Simulation summary

[PBEsol] tetragonal In2Ga5As7 (I-4m2, tetragonal): cell volume per atom = 24.2 Å3/atom
[OFR2] orthorhombic ordered Ti0.75Hf0.25 (Amm2, orthorhombic): cell volume per atom = 18.2 Å3/atom
[HSE06] tetragonal CaRuRhP2 (I-4m2, tetragonal): cell volume per atom = 15.5 Å3/atom
[MACE-MPA-0 (machine-learned potential)] tetragonal FeCoNi2 (P4/mmm, tetragonal), -2% biaxial strain parallel to (001): cell volume per atom = 11.0 Å3/atom
[r²SCAN] cubic AgIF6 (Fm-3m, cubic): cell volume per atom = 21.3 Å3/atom
[LDA] cubic ScPdNi4 (F-43m, cubic), under uniaxial strain of +3% in the [110] direction: cell volume per atom = 12.1 Å3/atom
[r²SCAN] GaAl2As3 (I-4m2): cell volume per atom = 22.8 Å3/atom
[PET-OMAD-S (machine-learned potential)] cubic ScAuZn2 (Fm-3m, cubic): cell volume per atom = 15.7 Å3/atom
[PBEsol] trigonal TiMoSi3C5 (P3m1, trigonal): cell volume per atom = 11.3 Å3/atom
[HSEsol] monoclinic Ca3IrC4 (C2/m, monoclinic): cell volume per atom = 15.7 Å3/atom
[PET-OMAD-S (machine-learned potential)] CABB double perovskite, 4 GPa: cell volume per atom = 31.2 Å3/atom
[r²SCAN] Cd5ZnSe3Te3 (P3m1): cell volume per atom = 30.9 Å3/atom
[HISS+SOC] rhombohedral In7PAs6 (R3m, rhombohedral), 4 GPa: cell volume per atom = 26.0 Å3/atom
[LDA] YCuP2 (I-4m2): cell volume per atom = 16.7 Å3/atom; vs measured: YCuP2 (Cmme): volume = 17.13 Å³/atom (diffraction)
[PET-OMat-S (machine-learned potential)] PdAl2 (Fm-3m): cell volume per atom = 17.5 Å3/atom
[r²SCAN] orthorhombic V4N (Cmmm, orthorhombic): cell volume per atom = 11.7 Å3/atom